DFT results

1. Li2BrCl (Fd-3m): GGA-PBEsol average volume per atom 18.0 Å^3/atom
2. Co3ZnSi5 (P3m1), +3.6% biaxial strain in the (0001) plane: PET-OMAD-S (machine-learned potential) average volume per atom 13.4 Å^3/atom
3. FePd (R-3m), at 1.5 GPa: CHGNet 0.3.0 (machine-learned potential) average volume per atom 13.6 Å^3/atom
4. Ge2PbC3 (P3m1): MACE-MPA-0 (machine-learned potential) (remark: doubtful: it relaxed to a cell whose proportions differ from the given one's by over 8%) average volume per atom 14.9 Å^3/atom
5. SrMnSbF (P4/nmm), +1.5% uniaxial strain along [001]: PET-OMat-S (machine-learned potential) (remark: doubtful: it relaxed to a cell whose proportions differ from the given one's by over 8%) average volume per atom 24.0 Å^3/atom
6. MnPtNi6 (P4/mmm): GGA-PBEsol average volume per atom 11.2 Å^3/atom
7. cuprostibite (dicopper antimonide), -0.5% uniaxial strain along [110]: r²SCAN average volume per atom 16.1 Å^3/atom [observed: unstrained Cu2Sb (P4/nmm): volume = 16.28 Å³/atom (diffraction)]
8. SrCa6Pb (P4/mmm): LDA average volume per atom 34.7 Å^3/atom
9. V2H (I41/amd): GGA-PBE average volume per atom 9.6 Å^3/atom
10. Ga3Al2As3Bi2 (R3m): GGA-PBEsol average volume per atom 26.3 Å^3/atom
11. Hf3Ni2Si3 (Cmcm): PET-OMat-S (machine-learned potential) average volume per atom 15.3 Å^3/atom [observed: volume = 15.35 Å³/atom (diffraction)]
12. ScPb2NbO6 (Amm2), +2% biaxial strain in the (001) plane: MACE-MPA-0 (machine-learned potential) average volume per atom 14.9 Å^3/atom